| Formula | Symmetry | System | Functional | Remark | Result | observed |
|---|---|---|---|---|---|---|
| PbWF6 | R-3 | - | GGA-PBEsol | - | E_form -2.25 eV per atom | - |
| LaAg4 | I4/mmm | - | PET-OMat-S (machine-learned potential) | - | cell volume per atom 22.4 Å³ per atom | - |
| Os2B3 | P63/mmc | - | r2SCAN meta-GGA | - | c33 939.0 GPa; c44 226.1 GPa; Poisson's ratio νH in the Hill approximation 0.247; isotropic aggregate VP 6.760 km/s; polycrystalline transverse sound velocity 3.919 km/s; elastic Debye temperature θD 609.1 K | - |
| Al5PSb4 | R3m | pressure: 4.5 GPa | GGA-PBEsol | - | cell volume per atom 25.7 Å³ per atom | - |
| CuAl | P4/mmm | - | rSCAN | - | cell volume per atom 13.1 Å³ per atom | CuAl (C2/m): volume = 14.03 Å³/atom (diffraction) |
| SiSe2 | Ibam | - | GGA-PBEsol | without LO-TO splitting | maximum zone-center phonon frequency (no LO-TO splitting) 488 cm-1 | SiSe2 (bulk chain structure of edge-sharing tetrahedra, Ibam): highest zone-centre phonon = 515 cm⁻¹ (Raman) |
| AlB4N5 | R3m | (0001) biaxial strain, ε = -0.5% | PET-OMat-S+D3(BJ) (machine-learned potential) | - | average lattice thermal conductivity at 300 K 203.7 W/(m·K); κ_lat ⊥ c at 300 K 265.4 W/(m·K); average κL at 300 K (isotopically pure) 248.1 W/(m·K) | - |
| BaAg2SnS4 | I222 | - | GGA-PBEsol | - | lowest zone-centre optic mode frequency (negative when imaginary) 42.56 cm-1 | - |
| AlB3N4 | Cm | +1.6% uniaxial strain along [100] | r2SCAN+rVV10 | - | unit-cell parameter a 5.891 Å; unit cell dimension b 2.592 Å; cell length c 9.138 Å; ρ_calc 2.796 g/cm³; mean distance to the closest neighbouring atom 1.512 Å; shortest B nearest-neighbour distance 1.465 Å | - |
| MoMn5 | C2/m | - | GGA-PBEsol | - | cell volume per atom 11.5 Å³ per atom | - |
| RbTaOI4 | C2 | - | HSE06+D3(BJ) | - | E_form -1.58 eV per atom | - |
| Ta4GeSn3 | Cmmm | - | HSE06 hybrid DFT | - | DOS within ~0.2 eV of EF 0.419 states/eV per atom | - |
| MgBeZnSe3 | P3m1 | under +1.2% shear between [1-100] and [0001] | GGA-PBEsol | without LO-TO splitting | maximum zone-center phonon frequency (no LO-TO splitting) 516 cm-1 | - |
| Ni2CuAl3 | Cmmm | - | r2SCAN meta-GGA | - | unit-cell parameter a 4.070 Å; unit cell dimension b 12.22 Å; cell length c 2.914 Å; ρ_calc 6.000 g/cm³; mean distance to the closest neighbouring atom 2.481 Å | - |
| SrLaAu2P2 | P-3m1 | - | GGA-PBEsol | - | bulk modulus 86 GPa | - |
| InAl4P5 | R3m | (0001) biaxial strain, ε = +1% | GGA-PBEsol | - | cell volume per atom 21.7 Å³ per atom | - |
| CaPtPb2O6 | Cmmm | - | optB88-vdW | doubtful | DOS within ~0.2 eV of EF 0.393 states/eV per atom | - |
| In3O2 | R-3m | - | HSE06 hybrid DFT | without LO-TO splitting | maximum zone-center phonon frequency (no LO-TO splitting) 381 cm-1 | - |
| A15 Cr3Si | - | -3.6% equibiaxial strain in (001), other strain components zero | HSE06 hybrid DFT | without LO-TO splitting | maximum zone-center phonon frequency (no LO-TO splitting) 515 cm-1 | - |
| rutile-type ZrO2 | - | - | r2SCAN meta-GGA | without LO-TO splitting | maximum zone-center phonon frequency (no LO-TO splitting) 778 cm-1 | ZrO2 (monoclinic, P21/c): highest zone-centre phonon = 753 cm⁻¹ (powder, Raman spectroscopy) |
| BeCdGeO4 | I-4 | - | MACE-MPA-0+D3(BJ) (machine-learned potential) | - | cell volume per atom 12.2 Å³ per atom | - |
| CsBrF6 | R-3m | +2.25% biaxial strain in the (11-20) plane, other dimensions held | HSE06 hybrid DFT | without LO-TO splitting | maximum zone-center phonon frequency (no LO-TO splitting) 590 cm-1 | unstrained CsBrF6 (R-3): highest zone-centre phonon = 562 cm⁻¹ (powder, Raman) |
| Sc2SbTe | P4/mmm | - | PET-OMAD-S (machine-learned potential) | without LO-TO splitting | maximum zone-center phonon frequency (no LO-TO splitting) 230 cm-1 | - |
| TaS2 | R-3m | under +6.75% shear between [11-20] and [1-100] | r2SCAN+rVV10 | - | theoretical VBM–CBM gap 0.00 eV | - |
| RuIr2Ag | P3m1 | - | GGA-PBEsol | - | DOS within ~0.2 eV of EF 1.142 states/eV per atom; Fermi velocity averaged over the Fermi surface 3.469 10⁵ m/s; Hill shear modulus 98.59 GPa; isotropic Young's modulus in the Voigt–Reuss–Hill (VRH) scheme 263.5 GPa; c11 482.9 GPa; c12 195.2 GPa | - |
| CaH4O2BrCl | Imm2 | - | GGA-PBEsol | - | ρ_calc 2.020 g/cm³; mean distance to the closest neighbouring atom 1.406 Å; unit-cell parameter a 4.138 Å; unit cell dimension b 8.906 Å; cell length c 8.543 Å; average distance from the Ca site to its 2 nearest neighbors 2.291 Å | - |
| V4FeW3 | Im-3m | - | HSE06 hybrid DFT | without LO-TO splitting | maximum zone-center phonon frequency (no LO-TO splitting) 332 cm-1 | - |
| Ni4ZnCuAl2 | Cmmm | - | GGA-PBEsol | without LO-TO splitting | maximum zone-center phonon frequency (no LO-TO splitting) 353 cm-1 | - |
| BeHgPb2As4 | I-42m | cell parameters taken from BeHgSn2As4 | GGA-PBEsol | - | lowest zone-centre optic mode frequency (negative when imaginary) 28.57 cm-1 | - |
| TaSb2 | P-1 | - | r2SCAN meta-GGA | - | cell volume per atom 22.8 Å³ per atom | - |
| Sn2TeSe6 | P-31m | - | r2SCAN+D3(BJ) | - | conduction-band effective mass 0.43 mₑ | - |
| AlBN2 | R3m | pressure: 1.5 GPa | GGA-PBEsol | without LO-TO splitting | maximum zone-center phonon frequency (no LO-TO splitting) 1029 cm-1 | - |